DFT results

In experiments on unstrained Ni0.5Pt0.5 (alloy, Fm-3m), the ordered moment is 0.28 μB (for Ni, magnetic diffuse neutron scattering). AM05 gives NiPt [R-3m] (+4.5% shear strain between [0001] and [11-20]) a D(E) averaged from about 0.2 eV below to about 0.2 eV above E_F of 1.542 states/eV per atom, a mean Fermi speed of 3.248 10⁵ m/s, a near-E_F spin polarization of -62.28 %, a maximum site-projected spin moment of 0.744 Bohr magnetons, a strain energy of 7.930 meV atom⁻¹ and a shear stress τ of 4.339 GPa.

AM05 gives Ti4CN3 [Cmmm, no. 65] a D(E) averaged from about 0.2 eV below to about 0.2 eV above E_F of 0.350 states/eV per atom.

In the lab, VPt3 (phase not stated) shows an ordered moment of 1 μB (for V, 1.7 K, atomically ordered). SCAN predicts that TiAl3-type VPt3 has a D(E) averaged from about 0.2 eV below to about 0.2 eV above E_F of 0.774 states/eV per atom, a mean Fermi speed of 3.927 10⁵ m/s, a near-E_F spin polarization of 33.80 % and a maximum site-projected spin moment of 1.183 Bohr magnetons.

PBEsol gives HfWN2 [P3m1, no. 156] a D(E) averaged from about 0.2 eV below to about 0.2 eV above E_F of 0.254 states/eV per atom and a mean Fermi speed of 2.351 10⁵ m/s.

r2SCAN gives HfZrNbN3 [P3m1, no. 156] a D(E) averaged from about 0.2 eV below to about 0.2 eV above E_F of 0.346 states/eV per atom.

PBE predicts that SnSiGe2 [R3m] (-2% biaxial strain in the (0001) plane) has a D(E) averaged from about 0.2 eV below to about 0.2 eV above E_F of 0.075 states/eV per atom, a strain energy of 8.904 meV atom⁻¹ and an average in-plane normal stress (+ tensile, − compressive) of -2.732 GPa.

PBEsol predicts that CoNi3Ge2Si2 [Pm, no. 6] ((001) in-plane biaxial strain of +0.75%) has a D(E) averaged from about 0.2 eV below to about 0.2 eV above E_F of 0.289 states/eV per atom, a strain energy of 1.226 meV atom⁻¹ and an average in-plane normal stress (+ tensile, − compressive) of 2.103 GPa.

PBEsol predicts that indium oxide [P-3m1, no. 164] (lattice parameters set to Gd2O3 values) (remark: doubtful) has a D(E) averaged from about 0.2 eV below to about 0.2 eV above E_F of 0.028 states/eV per atom.